We ran PBE+D3(BJ) on Ta₂NbTe₆ [Cm, No. 8] (+1.5% (100) biaxial strain) and found that its unit-cell edge length a is 14.35 Å, its b is 3.653 Å, its unit cell dimension c is 9.343 Å, its crystal density is 8.841 g/cm3, its average nearest-neighbor distance is 2.742 Å and its minimum first-shell distance around Nb is 2.672 Å. When PtTe [R-3m, No. 166] is calculated with r2SCAN+D3(BJ), the unit-cell edge length a is 3.958 Å, the unit cell dimension c is 20.16 Å, the crystal density is 11.76 g/cm3, the average nearest-neighbor distance is 2.597 Å, the minimum first-shell distance around Pt is 2.597 Å and the distance from Pt to its farthest first-shell neighbor is 2.727 Å. In experiments on PtTe (R-3m), a = 3.953, c = 19.794 Å (single crystal, 200 K, single-crystal X-ray diffraction). When Mg4SnSiO8 [F-43m] is calculated with r²SCAN, the unit-cell edge length a is 8.345 Å, the crystal density is 4.252 g/cm3 and the average nearest-neighbor distance is 1.867 Å. We ran r²SCAN on TiRuO₃ [R3c, No. 161] (pressurized to 7.5 GPa) and found that its unit-cell edge length a is 4.807 Å, its unit cell dimension c is 14.94 Å, its crystal density is 6.561 g/cm3, its average nearest-neighbor distance is 1.949 Å, its minimum first-shell distance around Ti is 1.930 Å and its distance from Ti to its farthest first-shell neighbor is 2.086 Å. We ran r²SCAN on ordered Cd₀.₅Hg₀.₅S [Cm, No. 8] (ε_[100] = -1%, uniaxial) and found that its unit-cell edge length a is 15.27 Å, its b is 4.201 Å, its unit cell dimension c is 7.228 Å, its crystal density is 6.079 g/cm3, its average nearest-neighbor distance is 2.551 Å and its minimum first-shell distance around Cd is 2.546 Å. When Zn₃Fe₄O₆F₆ [I-42m, No. 121] is calculated with PBE+U, the unit-cell edge length a is 8.200 Å and the unit cell dimension c is 8.232 Å. We ran GGA-PBE on IrPt₃Si₄ [Pm, No. 6] (-1.5% (001) biaxial strain) and found that its unit-cell edge length a is 5.458 Å, its b is 3.563 Å, its unit cell dimension c is 6.103 Å, its crystal density is 12.45 g/cm3, its average nearest-neighbor distance is 2.419 Å and its minimum first-shell distance around Ir is 2.412 Å. When AgIn [P4/mmm, No. 123] (initial space group P4/mmm) is calculated with r²SCAN, the unit-cell edge length a is 3.086 Å, the unit cell dimension c is 4.292 Å, the crystal density is 9.046 g/cm3, the average nearest-neighbor distance is 3.061 Å and the shortest Ag–X distance (X any atom) is 3.061 Å. We ran GGA-PBEsol on VO2 [I4/mmm] (+1% uniaxial strain along [001]) and found that its unit-cell edge length a is 9.754 Å, its unit cell dimension c is 5.835 Å, its crystal density is 1.985 g/cm3, its average nearest-neighbor distance is 1.763 Å, its minimum first-shell distance around V is 1.762 Å and its distance from V to its farthest first-shell neighbor is 1.764 Å. Experiment gives unstrained VO2 (monoclinic, P21/c) a density of 4.65 g/cm³ (X-ray density). We ran r²SCAN on Ba₂SrTi₃O₉ [Cmmm, No. 65] (-2% (001) biaxial strain) and found that its unit-cell edge length a is 5.506 Å, its b is 16.50 Å, its unit cell dimension c is 4.027 Å, its crystal density is 5.900 g/cm3, its average nearest-neighbor distance is 2.113 Å and its minimum first-shell distance around Ba is 2.752 Å. When TiTaRu₂ [P4/mmm, No. 123] is calculated with GGA-PBEsol, the unit-cell edge length a is 3.064 Å, the unit cell dimension c is 6.300 Å, the crystal density is 12.10 g/cm3 and the average nearest-neighbor distance is 2.660 Å. When ordered Ta₀.₅Nb₀.₅As₀.₅P₀.₅ [Imm2, No. 44] (-2.4% (010) biaxial strain) is calculated with r²SCAN, the unit-cell edge length a is 3.295 Å, the b is 3.479 Å, the unit cell dimension c is 11.32 Å, the crystal density is 9.713 g/cm3, the average nearest-neighbor distance is 2.531 Å and the minimum first-shell distance around Ta is 2.492 Å. When PtPdGeSi [Pmn2₁, No. 31] is calculated with GGA-PBE, the unit-cell edge length a is 3.610 Å, the b is 5.742 Å, the unit cell dimension c is 6.155 Å, the crystal density is 10.47 g/cm3 and the average nearest-neighbor distance is 2.492 Å. When hcp iridium [P6₃/mmc, No. 194] (-3% (0001) biaxial strain) is calculated with GGA-PBE, the unit-cell edge length a is 2.667 Å, the unit cell dimension c is 4.569 Å, the crystal density is 22.69 g/cm3, the average nearest-neighbor distance is 2.667 Å, the minimum first-shell distance around Ir is 2.667 Å and the distance from Ir to its farthest first-shell neighbor is 2.755 Å. As measured, unstrained Ir (fcc, Fm-3m) has a density of 22420 kg/m³ (290 K). When Co₂ZrSi₂ [I4/mmm, No. 139] (-1.5% (001) biaxial strain) is calculated with GGA-PBEsol, the unit-cell edge length a is 3.647 Å, the unit cell dimension c is 9.691 Å, the crystal density is 6.832 g/cm3, the average nearest-neighbor distance is 2.335 Å, the minimum first-shell distance around Co is 2.210 Å and the distance from Co to its farthest first-shell neighbor is 2.210 Å. When zinc phosphide [Ia-3, No. 206] (pressurized to 15 GPa) is calculated with r²SCAN, the unit-cell edge length a is 10.82 Å, the crystal density is 5.410 g/cm3, the average nearest-neighbor distance is 2.262 Å, the minimum first-shell distance around Zn is 2.253 Å, the distance from Zn to its farthest first-shell neighbor is 2.491 Å and the volume change is -13.08 %. Measurements on Zn3P2 (P42/nmc) at ambient pressure find a density of 4.55 g/cm³ (288 to 298 K). We ran GGA-PBE on Ni₄AuCuSn₂ [R-3m, No. 166] (-3.6% (10-10) biaxial strain) and found that its unit-cell edge length a is 4.481 Å, its unit cell dimension c is 20.57 Å, its crystal density is 10.88 g/cm3, its average nearest-neighbor distance is 2.520 Å, its minimum first-shell distance around Au is 2.616 Å and its distance from Au to its farthest first-shell neighbor is 3.305 Å. We ran GGA-PBEsol on FeCo₆ [R-3m, No. 166] (+1.5% (0001) biaxial strain) and found that its unit-cell edge length a is 2.494 Å, its unit cell dimension c is 41.88 Å, its crystal density is 9.038 g/cm3, its average nearest-neighbor distance is 2.449 Å, its minimum first-shell distance around Fe is 2.488 Å and its distance from Fe to its farthest first-shell neighbor is 2.494 Å. When ScBiMn2O6 [R3] (+1.2% uniaxial strain along [0001]) is calculated with GGA-PBEsol, the unit-cell edge length a is 5.317 Å, the unit cell dimension c is 14.00 Å, the crystal density is 6.684 g/cm3, the average nearest-neighbor distance is 2.019 Å, the minimum first-shell distance around Sc is 2.111 Å and the distance from Sc to its farthest first-shell neighbor is 2.172 Å. When rock-salt TiN [Fm-3m] is calculated with LDA, the unit-cell edge length a is 4.176 Å, the crystal density is 5.641 g/cm3 and the average nearest-neighbor distance is 2.088 Å. In the lab, TiN (Fm-3m) shows a = 4.242 Å (X-ray diffraction) and a density of 5.4 g/cm³ (cubic (fcc)). We ran r²SCAN on ordered Si₁.₂₅Ge₁.₇₅N₄ [P1, No. 1] and found that its unit-cell edge length a is 5.810 Å, its b is 7.995 Å, its unit cell dimension c is 8.020 Å, its crystal density is 4.483 g/cm3 and its average nearest-neighbor distance is 1.756 Å. We ran GGA-PBE on BaFeF₄ [Cmc2₁, No. 36] (without spin polarization) and found that its unit-cell edge length a is 4.139 Å, its b is 14.65 Å, its unit cell dimension c is 5.854 Å, its crystal density is 5.037 g/cm3 and its average nearest-neighbor distance is 2.090 Å. As measured, BaFeF4 (Cmc21) has a = 4.24 Å (on the paper's own axes) and a density of 4.74 g/cm³. When HfZr2S6 [P-3m1] is calculated with GGA-PBEsol, the unit-cell edge length a is 4.686 Å, the unit cell dimension c is 8.693 Å, the crystal density is 5.558 g/cm3, the average nearest-neighbor distance is 2.532 Å, the minimum first-shell distance around Zr is 2.537 Å and the distance from Zr to its farthest first-shell neighbor is 2.732 Å. We ran rev-vdW-DF2 on Al₃B₅N₈ [Imm2, No. 44] (pressurized to 1.5 GPa) and found that its unit-cell edge length a is 2.698 Å, its b is 23.95 Å, its unit cell dimension c is 4.844 Å, its crystal density is 2.622 g/cm3, its average nearest-neighbor distance is 1.521 Å and its minimum first-shell distance around N is 1.371 Å. We ran GGA-PBEsol on Mg4ZnO5 [I4/m] and found that its unit-cell edge length a is 6.678 Å, its unit cell dimension c is 4.221 Å, its crystal density is 4.280 g/cm3, its average nearest-neighbor distance is 2.096 Å, its minimum first-shell distance around Zn is 2.110 Å and its distance from Zn to its farthest first-shell neighbor is 2.144 Å. When MnFePdNi [Pmm2, No. 25] is calculated with GGA-PBEsol, the unit-cell edge length a is 2.670 Å, the b is 3.543 Å, the unit cell dimension c is 5.298 Å, the crystal density is 9.142 g/cm3 and the average nearest-neighbor distance is 2.534 Å. We ran GGA-PBEsol on ordered SrHf₀.₅Ti₀.₅O₃ [Amm2, No. 38] and found that its unit-cell edge length a is 7.920 Å, its b is 5.695 Å, its unit cell dimension c is 5.738 Å, its crystal density is 6.385 g/cm3 and its average nearest-neighbor distance is 2.072 Å. When WReSe₄ [P-6m2, No. 187] is calculated with PBE+D3(BJ), the unit-cell edge length a is 3.257 Å, the unit cell dimension c is 12.72 Å, the crystal density is 9.747 g/cm3 and the average nearest-neighbor distance is 2.529 Å. When YCuSe2 [P21/c] (+1.5% biaxial strain in the (100) plane) is calculated with GGA-PBEsol, the unit-cell edge length a is 6.366 Å, the b is 7.334 Å, the unit cell dimension c is 7.082 Å, the crystal density is 6.266 g/cm3, the average nearest-neighbor distance is 2.522 Å and the minimum first-shell distance around Se is 2.406 Å. Experimentally, unstrained YCuSe2 (trigonal, P-3) has a density of 5.57 g/cm³ (X-ray). When ordered SnSe₁.₂₅S₀.₇₅ [Cm, No. 8] (-2% (010) biaxial strain) is calculated with r²SCAN, the unit-cell edge length a is 12.87 Å, the b is 7.616 Å, the unit cell dimension c is 7.540 Å, the crystal density is 5.318 g/cm3, the average nearest-neighbor distance is 2.623 Å and the minimum first-shell distance around S is 2.569 Å. We ran r²SCAN on Hf3TiO8 [P-43m] and found that its unit-cell edge length a is 5.048 Å, its crystal density is 9.182 g/cm3 and its average nearest-neighbor distance is 1.994 Å. When FeNiCl4 [C2/m] (+0.8% uniaxial strain along [010]) is calculated with rev-vdW-DF2, the unit-cell edge length a is 11.61 Å, the b is 3.497 Å, the unit cell dimension c is 6.043 Å, the crystal density is 3.526 g/cm3, the average nearest-neighbor distance is 2.406 Å and the minimum first-shell distance around Cl is 2.400 Å.